Q: What does HSE06 hybrid DFT give for SrBiBS₄ (space group C2/m)?
A: The computed electronic band gap is 2.38 eV.

Task: estimate the HSE06 hybrid DFT result for Mg₃Se₂S (space group Cc).
Answer: computed electronic band gap 3.83 eV

Task: estimate the HSE06 hybrid DFT result for trirutile NiTa₂O₆.
Answer: computed electronic band gap 4.43 eV

Q: What does HSE06 hybrid DFT give for tetragonal Y₂Ge₂O₇?
A: The computed electronic band gap is 5.82 eV.

Q: What does HSE06 hybrid DFT give for hexagonal Rb₂MnF₆?
A: The computed electronic band gap is 5.90 eV.

Task: estimate the HSE06 hybrid DFT result for wurtzite-stannite Cu₂CdGeS₄ (space group Pmn2₁).
Answer: computed electronic band gap 1.68 eV
Experiment gives it a band gap of 2.04 eV (powder, external quantum efficiency edge).

Q: What does HSE06 hybrid DFT give for Ti₂BN (space group Cmcm)?
A: The computed electronic band gap is 0.00 eV.

Task: estimate the DD-r2SCANH with spin-orbit coupling result for In₄AsP₃ (space group Amm2).
Answer: computed electronic band gap 1.17 eV

Task: estimate the r2SCAN+rVV10 result for Hf₅Pb₂ (space group Cmcm).
Answer: computed electronic band gap 0.00 eV

Q: What does r2SCAN+rVV10 give for Cd₃PI₂Cl (space group Pm)?
A: The computed electronic band gap is 1.65 eV.

Q: What does G0W0 with spin-orbit coupling give for SnTe₂ (space group I4̄2d)?
A: The computed electronic band gap is 0.62 eV.

Task: estimate the HSE06 hybrid DFT result for Ho5CuS4 (space group C2/m) (remark: 4f levels left out).
Answer: computed electronic band gap 0.00 eV